DFT results

We ran MACE-MPA-0 (machine-learned potential) on SrSn3 (Pm-3m) and found that its cell volume per atom is 29.0 A^3/atom.
In the lab, WO3 (P6/mmm) shows a volume of 14.99 Å³/atom (diffraction). We ran PBE on hexagonal WO<sub>3</sub> (P6/mmm) and found that its cell volume per atom is 15.4 A^3/atom.
We ran r2SCAN on MgPdO2 (R-3m) and found that its cell volume per atom is 10.4 A^3/atom.
When Pb2SSe (R-3m) (-1% uniaxial strain along [1-100]) is calculated with LDA, the cell volume per atom is 26.0 A^3/atom.